FeZn [P4/mmm] by DFT-r2SCAN => E_form 0.0 eV/atom
Pt2Si [I4/mmm], wavelength: 633, thickness: 10 by DFT-PBEsol => ⟨σ_abs⟩/V over the 400–700 nm band for a small sphere in H₂O 20.4 μm² per μm³, ⟨σ_abs⟩/V over the 700–1350 nm band for a small sphere in H₂O 4.4 μm² per μm³, average interband ε_2 from 800 to 2500 nm 15.5
ZrSnTe4 [Cmc2_1] by DFT-HSE06 => calculated E_gap 0.6 eV
ScTeS [Cmcm] by r2SCAN+rVV10 => magnetic moment per atom 0.0 Bohr magnetons per atom
AgInSnSe4 [I-4] by DFT-HSE06 => minimum direct CB1–CB2 splitting near the CBM (HSE06, up to 5 eV) 1.67 eV
Zn3Al2Te6 [R3] by AMSET without the carriers' screening of phonons (r2SCAN's bands fitted to HSE06's, with spin-orbit coupling) => thermoelectric power from AMSET for 10¹⁹ electrons/cm³ at 900 K -551 uV/K, polar optical phonon scattering rate of electrons in the pure crystal at 900 K 164.4 per ps, Fröhlich scattering fraction for electrons in the impurity-free crystal at 900 K 84 %, electrical conductivity σ calculated with AMSET for 10¹⁹ cm⁻³ electron doping at 900 K 20 S/cm
MgZr(BO3)2 [R-3] by DFT-r2SCAN => V/N 10 Å³/atom
RbLuO2 [R-3m] by DFT-r2SCAN => E_form -2.9 eV/atom
Ga3BN4 [Cm] by r2SCANh => E_form -0.6 eV/atom
ScSn3 [Pm-3m] by DFT-r2SCAN => modulus of rigidity (G) 13 GPa, elastic modulus 36 GPa
MgCd2Te3 [Imm2] by DFT-HSE06 => calculated E_gap 2.1 eV
Ga5As3Te3 [Pmm2] by r2SCAN+rVV10 (remark: without scattering by electrons) => lattice thermal conductivity along the a axis at 300 K from the Boltzmann transport equation with r2SCAN 10.52 W/(m·K), component of the lattice thermal conductivity tensor along b at 300 K (DFT-r2SCAN, BTE) 4.52 W/(m·K), c-axis phonon thermal conductivity κ_ph at T = 300 K (Boltzmann transport equation, r²SCAN meta-GGA) 5.08 W/(m·K), average LTC at 300 K excluding isotope scattering, from r2SCAN Boltzmann transport calculations 6.90 W/(m·K), lattice thermal conductivity along the most conductive direction at 300 K (BTE, r2SCAN) 10.52 W/(m·K)
Ti6CrCo5 (112) surface [Cmmm] by DFT-r2SCAN => γ_surf 2.5 J/m2
WTeSe [P-3m1], temperature: 900, carriers: electrons, doping: 19 by r2SCAN's bands with HSE06's correction to the gap (with spin-orbit coupling) => bandgap calculated with spin–orbit coupling (SOC) 1.11 eV
Nb3Bi [Pm-3n] by r2SCAN, for the best-conducting or the mean polarisation (remark: above a zero of ε1 at 0.12 eV that is too damped to count) => first plasmon energy E_p (best-conducting or mean polarisation) 19.89 eV
CuAl3As2Se2 [P-4m2] by Boltzmann equation in r2SCAN => relative coherence contribution to the lattice thermal conductivity at 300 K (BTE, r2SCAN) 0.77 %, ratio of κ_L in the most conductive direction to that in the least conductive at 300 K (Boltzmann transport, r²SCAN) 2.12, lowest directional κ_L at 300 K (r2SCAN, phonon BTE) 5.92 W/(m·K), mean ratio of phonon line width to phonon frequency at 300 K (DFT-BTE, r2SCAN) 1.07 %, lattice thermal conductivity (κ_xx + κ_yy + κ_zz)/3 at 300 K in r2SCAN 10.35 W/(m·K)
BaLaO (102) surface [P4/nmm] by r2SCAN+rVV10 => γ_surf 0.5 J/m2
Mg3HgSe4 [I-42m], bands: hse06, direction: fastest, kelvin: 300, field: 100, length: 50 by ensemble Monte Carlo (on r2SCAN's valleys corrected by HSE06) => electron ⟨v⟩ over the first 50 nm travelled at F = 100 kV/cm 2.00 10⁷ cm/s, electron mobility parallel to the electric field (Monte Carlo) 320 cm²/(V s)
cubic aluminum phosphide by HSE06 with spin-orbit coupling, spins along c => signed inversion gap at the HSE06 level (positive if normal, negative if inverted) 4.10 eV, E_g (HSE06+SOC) 2.27 eV
orthorhombic LaYO3 [Pnma] by r2SCANh => high-frequency dielectric constant 4.06, lowest zone-centre optical mode frequency 67 cm^-1, maximum zone-center phonon frequency with LO-TO splitting 622 cm^-1
Ba2ZnAs2 [Ibam] by r2SCAN+rVV10 => V/N 30 Å³/atom; vs experimental value: volume = 30.14 Å³/atom (200 K, diffraction)
Hf5GaSn3 [P6_3/mcm] by DFT-PBEsol => bulk modulus B 126 GPa
Dy3BiO3 [C2/m], element: O, site: O2 by BSE on r2SCAN => energy of the first O K-edge peak below the conduction band minimum (BSE) -1.2 eV, linear dichroism in O K-edge XAS 1.81 Mb
Fe2Pt [I4_1/amd] by r2SCAN+DMFT at 600 K with a fixed double counting => visible light transmittance of a 10 nm metal film (DMFT) 18 %, band gap in the paramagnetic state (DMFT optics) 0.0 eV, ratio of DMFT to DFT optical spectral weight up to 0.5 eV 53 %, α(5000 nm) from DMFT 36.0 per μm, DMFT reflectance at 5000 nm 87 %, flat-surface solar absorptivity calculated by DMFT 29 %